r2SCAN+D3(BJ)-ATM+SOC gives CuIrZr (Cmcm, orthorhombic) (P = 10 GPa) a cell volume per atom of 15.5 Å^3/atom.

MACE-MPA-0 (machine-learned potential) predicts that CaCdO2 (P4/mmm, tetragonal) has a cell volume per atom of 13.8 Å^3/atom.

DFT-PBEsol gives GaSc2Zn (P4/mmm, tetragonal) a cell volume per atom of 18.0 Å^3/atom.

MACE-MPA-0 (machine-learned potential) predicts that BeCd4Se3Te2 (Imm2, orthorhombic) has a cell volume per atom of 29.7 Å^3/atom.

PET-OMat-S (machine-learned potential) gives GaHfIn2 (I-4m2, tetragonal) a cell volume per atom of 21.0 Å^3/atom.

DFT-PBEsol gives Ag2CdGeSe2Te2 (C2) (+0.5% uniaxial strain along [010]) a cell volume per atom of 28.3 Å^3/atom.

mBEEF gives Ag3S2Te2V (Cmm2, orthorhombic) a cell volume per atom of 29.4 Å^3/atom.

SCAN predicts that BaN2Si (I-42d, tetragonal) ((110)-plane biaxial strain: +2.4%) has a cell volume per atom of 14.6 Å^3/atom. As measured, unstrained BaN2Si (Cmce) has a volume of 15.09 Å³/atom (150 K, diffraction).

DFT-r2SCAN gives Hf2MgTi (P4/mmm, tetragonal) a cell volume per atom of 21.0 Å^3/atom.

DFT-HSE06 gives AgMgZr4 (P4/mmm, tetragonal) a cell volume per atom of 22.6 Å^3/atom.

MACE-MPA-0 (machine-learned potential) predicts that PtRuSi2Ti2 (Pmn21, orthorhombic) has a cell volume per atom of 14.8 Å^3/atom.

DFT-PBEsol gives Ag2AsO8PSr2 (Amm2, orthorhombic) (-2% uniaxial strain parallel to [010]) a cell volume per atom of 14.3 Å^3/atom.